First-principles data

Task: estimate the r2SCAN meta-GGA result for mu-yttrium borate (space group C2/c, monoclinic).
Answer: average volume per atom 12.0 Å^3/atom
As measured, YBO3 (Cmcm) has a volume of 10.89 Å³/atom (diffraction).

Q: What does r2SCAN meta-GGA give for rhombohedral La2(O2)3 (space group R-3c, rhombohedral)?
A: The average volume per atom is 13.9 Å^3/atom.

Q: What does r²SCAN+rVV10 give for Sr3PbSe4 (space group Cmcm)?
A: The average volume per atom is 29.9 Å^3/atom.

Q: What does HSE06+D3 give for tetragonal AgHg2GaTe4 (space group I-42m, tetragonal)?
A: The average volume per atom is 31.3 Å^3/atom.

Q: What does r2SCAN meta-GGA give for monoclinic BeZrTa2N4 (space group P2/m, monoclinic)?
A: The average volume per atom is 10.4 Å^3/atom.

Q: What does r2SCAN meta-GGA give for orthorhombic Pt5Ga3 (space group Pbam, orthorhombic)?
A: The average volume per atom is 14.9 Å^3/atom.
In the lab, Pt5Ga3 (Cmmm) shows a volume of 14.74 Å³/atom (diffraction).

Task: estimate the r²SCAN+rVV10 result for triclinic Rb6CuZnNb3Te12 (space group P-1, triclinic).
Answer: average volume per atom 38.2 Å^3/atom

Task: estimate the r2SCAN meta-GGA result for ZrPdSb (space group Pnma).
Answer: average volume per atom 19.7 Å^3/atom
Measurements on it find a volume of 19.17 Å³/atom (diffraction).

Q: What does r2SCAN meta-GGA give for tetragonal SrIr2BeB (space group I4mm, tetragonal)?
A: The average volume per atom is 17.2 Å^3/atom.

Q: What does HSEsol give for tetragonal TlAg16Al7B8Se32 (space group P-4, tetragonal)?
A: The average volume per atom is 21.4 Å^3/atom.

Q: What does r2SCAN meta-GGA give for tetragonal SrSc2RuGe (space group P4/nmm, tetragonal)?
A: The average volume per atom is 23.0 Å^3/atom.

Q: What does r2SCAN meta-GGA give for orthorhombic KBa2CuB12Se2 (space group C2221, orthorhombic)?
A: The average volume per atom is 13.7 Å^3/atom.

Task: estimate the r2SCAN meta-GGA result for orthorhombic HgZrO3 (space group Pnma, orthorhombic).
Answer: average volume per atom 13.1 Å^3/atom

Task: estimate the r2SCAN meta-GGA result for MgThGe3O9 (space group R-3).
Answer: average volume per atom 11.2 Å^3/atom

Task: estimate the r2SCAN meta-GGA result for PdPt2Ag12Au21 (space group P-1).
Answer: average volume per atom 17.2 Å^3/atom

Q: What does r²SCAN+U give for MnTiO4 (space group P4/m)?
A: The average volume per atom is 12.1 Å^3/atom.

Task: estimate the HSE06 hybrid DFT result for CsGaSe2-mC64 (space group C2/c).
Answer: average volume per atom 32.8 Å^3/atom

Task: estimate the r²SCAN+rVV10 result for orthorhombic ordered KMg0.5Zn0.5As (space group Ibam, orthorhombic).
Answer: average volume per atom 24.9 Å^3/atom

Q: What does r²SCAN+rVV10 give for rhombohedral Ca3Cd2As2S2 (space group R-3m, rhombohedral)?
A: The average volume per atom is 23.5 Å^3/atom.

Task: estimate the r2SCAN meta-GGA result for rhombohedral Sc2CS (space group R-3m, rhombohedral).
Answer: average volume per atom 15.3 Å^3/atom

Q: What does r2SCAN meta-GGA give for trigonal Sc4Ti2C4NBr (space group P-3m1, trigonal)?
A: The average volume per atom is 12.9 Å^3/atom.

Q: What does r²SCAN+rVV10 give for cubic Mg12Zn3TcTe16 (space group I-43m, cubic)?
A: The average volume per atom is 32.4 Å^3/atom.

Q: What does r2SCAN meta-GGA give for KReO4 (space group I41/a)?
A: The average volume per atom is 16.9 Å^3/atom.
In experiments on KReO4 (I41/a), the volume is 16.92 Å³/atom (diffraction).

Task: estimate the r²SCANh result for rhombohedral BiAl(BO3)2 (space group R-3, rhombohedral).
Answer: average volume per atom 10.1 Å^3/atom